Formula; Symmetry; Method; Computed band gap [eV]; expt.
AlVO4-type AlPO4; -; hybrid DFT (HSE06); 7.70; AlPO4 (phase not stated): optical gap = 8.1 eV
Ti3Mo2Mn4Al3C6; Cmcm; DFT (r2SCAN); 0.00; -
MnRuO3(SO4); P-1; r²SCAN+U+rVV10; 0.00; -
Cu2Mg3O5; C2/m; r²SCAN+U; 2.14; -
CaAl2TaS6; P6_3/mcm; DFT (r2SCAN); 0.00; -
BaMg3O4; Pmn2_1; DFT (r2SCAN); 2.93; -
β-cristobalite SiO2; I-42d; hybrid DFT (HSE06); 7.59; SiO2 (quartz, P3121): band gap = 9.0 eV (approximate)
Pd2HfO6; P-31m; DFT (r2SCAN); 1.45; -
CuAu-I-type MnPt; -; DFT (r2SCAN); 0.00; band gap = 0 eV (metallic, no gap)
LiCaGe3; P-3m1; DFT-PBEsol; 0.00; -
Ba3Sb2P4; P21/c; DFT (r2SCAN); 0.73; -
TiW2O7; I-4m2; HSE06+D3; 0.00; -
ScWGe2; Pnnm; DFT (r2SCAN); 0.00; -
Nb2OS2; I4/mmm; r²SCAN+rVV10; 0.00; -
Sr2InAlO5; P2_1/c; DFT (r2SCAN); 3.18; -
SnNbF6; P-3; r²SCAN+rVV10; 0.00; -